Simulation summary

GeO<sub>2</sub> (Ibam, no. 72) was studied in HSE06, where its calculated smallest direct gap equals 5.390 eV. As measured, GeO2 (rutile, P42/mnm) has a band gap of 4.68 eV (10 K, optical absorption).